Simulation summary

| compound | symmetry | system | functional | remark | result | measured |
|---|---|---|---|---|---|---|
| HfGa(11-20) slab | P-6m2, #187 | 10.9 Å film | DFT-PBEsol | - | electronic density of states near the Fermi level (within about 0.2 eV) 0.811 states/eV per atom | - |
| ZnTe | Imm2, #44 | point defect V_Zn×, under -3% of biaxial strain in the (110) plane, 32-atom cell, Te-rich | BLYP | doubtful: it includes the strain energy of another functional's geometry | defect formation enthalpy ΔH_f 0.70 eV | - |
| SnGe2Si3N8 | Pm, #6 | - | DFT-PBEsol | doubtful | hole eff. mass (directional harmonic avg.) 1.559 m_0 | - |
| beta-Y2Si2O7(110) slab | - | 16.1 Å film | HSE03 | - | calculated direct gap E_g,dir 5.610 eV | - |
| cubic PtBi2 | - | - | DFT (LDA) | - | electronic density of states near the Fermi level (within about 0.4 eV) 0.361 states/eV per atom | - |
| AlGa2N3 | Cmc21, #36 | - | DFT-PBE | - | average nearest-neighbor distance around Al (CN = 4) 1.902 Å | - |
| Ti2NbN3 | I4/mmm | (001) surface, 19.2 Å film | DFT-PBEsol | - | WF 3.28 eV | - |
| rutile (TiO2) | - | (001) facet, 14.6 Å film | DFT-r2SCAN | - | CBM depth below vacuum 3.67 eV | TiO2 (rutile, P42/mnm): electron affinity 4 eV (single crystal, vacuum-reduced n-type, derived using Au work function 4.9 eV, Au Schottky barrier height) |
| W2MoSi6(001) slab | Fmmm, #69 | 6.8 Å film | SevenNet-0 (machine-learned potential) | - | surface energy per unit area 1.37 J m-2 | - |
| ZrO2 | Pca21 | - | DFT-PBEsol | - | average volume per atom 11.2 Å3/atom | volume 11.28 Å³/atom (diffraction) |
| Ag6InSn | P4/mmm, #123 | point defect V_In×, 32-atom cell | DFT-PBEsol | doubtful | electronic density of states near the Fermi level (within about 0.4 eV) 0.283 states/eV per atom | - |
| Cd3SSeTe(11-20) slab | P3m1, #156 | 4.4 Å film | PBE+D3(BJ) | - | VBM depth below vacuum 5.68 eV | - |
| rock-salt TiN | Fm-3m | - | DFT-PBEsol | - | cell parameter a 4.204 Å | a = 4.24 Å (cubic, 298 K) |
| Cd3SSe2(100) slab | I-4m2, #119 | 6.5 Å film | HSE06@PBE | - | CBM depth below vacuum 3.94 eV | - |
| NaBiAsBr | R3m, #160 | point defect V_As×, 28-atom cell | PBE+D3(BJ) | - | net magnetic moment of the simulation cell (spin only) 0.997 μB; largest local spin magnetic moment μ_spin 0.118 μB | - |
| ordered W0.5Mo0.5Te2 | P21/m, #11 | point defect Bi_Te (site 3 of 4), 1 in 16 | r2SCAN+rVV10 | - | electronic density of states near the Fermi level (within about 0.4 eV) 0.326 states/eV per atom | - |